Calculated properties

r2SCAN+rVV10 predicts that InLaTe₂ [#166] (remark: without LO-TO splitting) has a maximum zone-center phonon frequency (no LO-TO splitting) of 143 cm-1.
r²SCAN gives WO₃ [#185] (remark: without LO-TO splitting) a maximum zone-center phonon frequency (no LO-TO splitting) of 1055 cm-1.
r²SCAN predicts that MgBe2F6 [P1] (remark: without LO-TO splitting) has a maximum zone-center phonon frequency (no LO-TO splitting) of 916 cm-1.
r²SCAN predicts that Na4Al3Si3O12(NO3) [Ccc2] (remark: without LO-TO splitting) has a maximum zone-center phonon frequency (no LO-TO splitting) of 1414 cm-1.
r²SCAN predicts that BaTeO₃ [#11] (remark: without LO-TO splitting) has a maximum zone-center phonon frequency (no LO-TO splitting) of 748 cm-1. Experiment gives BaTeO3 (P21/m) a highest zone-centre phonon of 750 cm⁻¹ (infrared absorption).
r2SCAN+rVV10 gives Pb₃RbO₃F₃ [#146] (remark: without LO-TO splitting) a maximum zone-center phonon frequency (no LO-TO splitting) of 543 cm-1.
r²SCAN predicts that Föppl-structure Li₂O₂ (remark: without LO-TO splitting) has a maximum zone-center phonon frequency (no LO-TO splitting) of 835 cm-1. When it is measured, the highest zone-centre phonon is 788 cm⁻¹ (powder, Raman).
r²SCAN gives NaBeBN2 [Ima2] (remark: without LO-TO splitting) a maximum zone-center phonon frequency (no LO-TO splitting) of 1326 cm-1.
r²SCAN predicts that lambda-Ta₂O₅ (remark: without LO-TO splitting) has a maximum zone-center phonon frequency (no LO-TO splitting) of 877 cm-1.
r²SCAN predicts that Sc2Se3 [R-3m] (remark: without LO-TO splitting) has a maximum zone-center phonon frequency (no LO-TO splitting) of 295 cm-1.
r²SCAN predicts that K₃TaO₈ [#121] (remark: without LO-TO splitting) has a maximum zone-center phonon frequency (no LO-TO splitting) of 901 cm-1. When it is measured, the highest zone-centre phonon is 833 cm⁻¹ (powder, room-temperature Raman).
r2SCAN+rVV10 predicts that Zr(OH)₂F₂·5H₂O [#13] (remark: without LO-TO splitting) has a maximum zone-center phonon frequency (no LO-TO splitting) of 3728 cm-1.
r2SCAN+rVV10 predicts that Ni₂NaK₃Se₄ [#25] (remark: without LO-TO splitting) has a maximum zone-center phonon frequency (no LO-TO splitting) of 289 cm-1.
r2SCAN+rVV10 predicts that Ra2CaCl6 [Immm] (remark: without LO-TO splitting) has a maximum zone-center phonon frequency (no LO-TO splitting) of 204 cm-1.
r²SCAN gives K2YScO4 [P2/c] (remark: without LO-TO splitting) a maximum zone-center phonon frequency (no LO-TO splitting) of 529 cm-1.
r²SCAN predicts that LuAlF6 [Pn-3] (remark: without LO-TO splitting) has a maximum zone-center phonon frequency (no LO-TO splitting) of 660 cm-1.